Pd5In in Cmmm was studied in PET-OMat-S (machine-learned potential), where its lowest optical phonon at the zone centre (negative if imaginary) equals 114.0 cm⁻¹.
Within r2SCAN+D4, Cl4 Cs1 K2 Tl1 in P2/m is found to have a formation energy of -1.99 eV per atom.
C1 Si1 W2 in Pmc21 was studied in PET-MAD-S 1.6 (machine-learned potential), where its volume equals 12.6 Å³ per atom.
ringwoodite (magnesium orthosilicate) (+1.5% uniaxial strain along [111]) was studied in LDA, where its volume equals 9.2 Å³ per atom. Measurements on unstrained Mg2SiO4 (Fd-3m) find a volume of 9.36 Å³/atom (diffraction).
Within PBEsol, Cu1 Hf1 in P4/nmm (remark: without LO-TO splitting) is found to have a highest zone-center phonon frequency of 180 cm⁻¹.
Within r²SCAN, C3 N1 Zr4 in Pm-3m is found to have a calculated band gap of 0.00 eV.
Co1 Mo3 in Cmmm was studied in r²SCAN, where its volume equals 14.2 Å³ per atom.
Within mBEEF, Co1 Ni2 in I4/mmm (-0.5% biaxial strain in the (001) plane) is found to have a density of states within about 0.2 eV of the Fermi level of 0.740 states/eV per atom, a mean Fermi velocity of 4.078 10⁵ m/s, a spin polarisation near the Fermi level of -60.70 %, a largest spin moment on one atom of 1.916 μB, an energy relative to the unstrained cell of 0.431 meV/atom and a mean in-plane stress, positive in tension of -1.602 GPa.
Within HSE06, C3 Ta1 Ti2 in P4/nmm is found to have a calculated band gap of 0.00 eV.
Within LDA, Hf2Co4AgAu in I4/mmm is found to have a calculated band gap of 0.00 eV.
zinc telluride in P6422 (+6.75% shear strain between [0001] and [1-100]) was studied in HSE06, where its lowest optical phonon at the zone centre (negative if imaginary) equals 49.55 cm⁻¹.
ferroelectric sodium nitrite (at 10 GPa) was studied in PBEsol+D3, where its volume equals 10.4 Å³ per atom. In the lab, NaNO2 (Imm2) at ambient pressure shows a volume of 13.83 Å³/atom (diffraction).
Ge8 Si3 Sn1 in P3m1 was studied in HSE06, where its elastic constant C33 equals 179.4 GPa, its elastic constant C44 equals 44.16 GPa, its Poisson's ratio (Hill average) equals 0.205, its Vickers hardness (empirical estimate) equals 8.213 GPa, its longitudinal speed of sound in a polycrystal equals 5.585 km/s and its transverse speed of sound in a polycrystal equals 3.402 km/s.
Mo4 S5 Se3 in Cm was studied in optB88-vdW, where its calculated smallest direct gap equals 1.353 eV.
Ge2 Ir2 Sr1 in Fmmm was studied in MS-PBEl, where its volume equals 19.1 Å³ per atom.
Pt3 Rh1 in P63/mmc was studied in OFR2, where its density of states within about 0.2 eV of the Fermi level equals 1.938 states/eV per atom.